We ran hybrid DFT (HSE06) on Al2GaScN4 [Cmmm] (at 6 gigapascals) and found that its unit-cell edge length a is 5.899 Å, its b is 8.345 Å, its unit-cell parameter c is 2.974 Å, its volumetric mass density is 5.096 g/cc, its mean nearest-neighbour (NN) spacing is 2.069 Å and its Ga-site bond length averaged over the 6 nearest neighbours is 2.055 Å.
We ran DFT (r2SCAN) on InCoTiHf [P4mm] (ε = +2% along [110], all other strain components zero) and found that its D(E) averaged from about 0.2 eV below to about 0.2 eV above E_F is 0.827 states/eV per atom, its average v_F is 2.539 10⁵ m/s, its spin polarization near E_F is 11.42 % and its largest local magnetic moment (spin contribution) is 1.302 Bohr magnetons.
As measured, SiO2 (P41212) has a formation enthalpy of -908.3 kJ/mol (298 K). We ran MACE-MPA-0 (machine-learned potential) on α-cristobalite SiO2 [P41212] and found that its E_f is -2.98 eV atom⁻¹.
We ran TM on Ag3Pt5 [R-3m] and found that its E_f is -0.02 eV atom⁻¹.
When IrAl8 [I4/mmm] (-0.75% biaxial strain in the (110) plane) is calculated with HISS, the volume is 15.1 Å^3/atom.
When Zr3SSe3Te2 [P3m1] (under biaxial strain of +2.4% in the (0001) plane) is calculated with SCAN (remark: doubtful: the gap is so narrow that the bands may be crossed or inverted), the computed energy band gap is 0.06 eV.
We ran DFT (PBEsol) on Eu2H3F [P-3m1] and found that its volume is 12.2 Å^3/atom.
We ran LAK on R-Nb2O5 [C2/m] (under biaxial strain of -1% in the (010) plane) and found that its directional harmonic mean hole mass ⟨1/m_h*⟩⁻¹ is 1.937 m0.
We ran DFT (PBEsol) on Ga6TeSSe [Cm] and found that its volume is 20.9 Å^3/atom.
When Mg2CoAs2O8 [P-1] is calculated with DFT (PBEsol), the E_f is -1.71 eV atom⁻¹.
When Al4Ru5Ti [P4/mmm] is calculated with hybrid DFT (HSE06), the D(E) averaged from about 0.2 eV below to about 0.2 eV above E_F is 0.431 states/eV per atom.
When Ge5S7 [C2/m] is calculated with DFT (PBEsol) (remark: doubtful), the D(E) averaged from about 0.4 eV below to about 0.4 eV above E_F is 0.262 states/eV per atom.
When C8H4N2S2 [P21/c] (at 2 gigapascals) is calculated with r2SCAN+rVV10, the directional harmonic mean hole mass ⟨1/m_h*⟩⁻¹ is 1.919 m0.
We ran DFT (r2SCAN) on cubic PbCsBr3 and found that its computed energy band gap is 2.04 eV.
When ordered W0.5Mo0.5Ru [P4/mmm] is calculated with rMS-RPBEl, the E_f is 0.06 eV atom⁻¹.
When Li7Au2 [P-31m] is calculated with DFT-LDA (remark: doubtful: it includes the strain energy of another functional's geometry), the E_f is -0.27 eV atom⁻¹.
As measured, SrRuO3 (Pnma) has a volume of 12.08 Å³/atom (diffraction). We ran BEEF-vdW on SrRuO3 [I4/mcm] and found that its volume is 12.7 Å^3/atom.
When Ga3Zn [P4/mmm] is calculated with AM05, the D(E) averaged from about 0.2 eV below to about 0.2 eV above E_F is 0.396 states/eV per atom and the average v_F is 11.88 10⁵ m/s.
When Zn8SeTe7 [R3m] is calculated with DFT (r2SCAN), the E_f is -0.59 eV atom⁻¹.
When Ag2SrGeS4 [Pmn21] (under biaxial strain of -1.5% in the (100) plane) is calculated with hybrid DFT (HSE06), the computed E_g^dir is 2.733 eV, the energy difference ΔE with respect to the unstrained lattice is 1.234 meV/atom and the mean in-plane stress σ_∥ (positive = tensile) is -0.408 GPa.
When Sn5CoU [P4/mmm] is calculated with PBEsol+SOC (remark: doubtful), the D(E) averaged from about 0.2 eV below to about 0.2 eV above E_F is 1.427 states/eV per atom and the largest local magnetic moment (spin contribution) is 0.002 Bohr magnetons.
When TaPt7 [C2/m] is calculated with GFN1-xTB (tight binding), the shear modulus (VRH average) is 44.10 GPa, the E_VRH is 123.2 GPa, the Voigt-Reuss-Hill Poisson ratio ν_VRH is 0.397, the polycrystalline longitudinal elastic wave velocity v_l is 3.650 km/s, the shear sound speed (polycrystalline) is 1.510 km/s and the Debye temperature derived from elastic moduli is 199.4 K.
When Sr2ZrRuO6 [Fm-3m] is calculated with DFT (r2SCAN), the E_f is -2.81 eV atom⁻¹.
We ran r2SCAN+rVV10 on SnY3Mg2 [P-3m1] and found that its D(E) averaged from about 0.2 eV below to about 0.2 eV above E_F is 0.597 states/eV per atom.
We ran DFT (PBEsol) on GaBN2 [R3m] and found that its lowest zone-center optical phonon frequency (negative if imaginary) is 260.0 cm^-1, its average high-frequency dielectric constant is 5.444, its mean long-wavelength refractive index is 2.333 and its signed birefringence (n_ε − n_ω) is 0.052.
We ran sX-LDA on SnPbO2 [Pmmn] and found that its computed energy band gap is 0.28 eV.
We ran r2SCAN+D3(BJ) on Sn2Hf3Se7Te3 [P3m1] and found that its volumetric mass density is 6.919 g/cc, its mean nearest-neighbour (NN) spacing is 2.729 Å, its unit-cell edge length a is 3.842 Å, its unit-cell parameter c is 32.07 Å and its Sn-site bond length averaged over the 6 nearest neighbours is 2.764 Å.
We ran DFT-LDA on NaZnSb [P4/nmm] and found that its D(E) averaged from about 0.2 eV below to about 0.2 eV above E_F is 0.132 states/eV per atom.
When Mo6WTa5 [Immm] is calculated with DFT (r2SCAN), the unit-cell edge length a is 4.531 Å, the b is 6.410 Å, the unit-cell parameter c is 13.61 Å, the volumetric mass density is 13.98 g/cc and the mean nearest-neighbour (NN) spacing is 2.764 Å.
When MnCaBaO4 [I4mm] (constrained to the BaSrMnO4 lattice) is calculated with DFT (PBEsol), the net spin moment is 0.00 μB/atom.
We ran r2SCAN+rVV10 on CoCl3 [C2/m] and found that its unit-cell edge length a is 5.713 Å, its b is 9.894 Å, its unit-cell parameter c is 5.891 Å, its volumetric mass density is 3.463 g/cc, its mean nearest-neighbour (NN) spacing is 2.236 Å and its interaxial angle β in the conventional cell is 107.9 °.
We ran rVV10 on In8AuAg [C222] (remark: doubtful) and found that its D(E) averaged from about 0.2 eV below to about 0.2 eV above E_F is 0.398 states/eV per atom.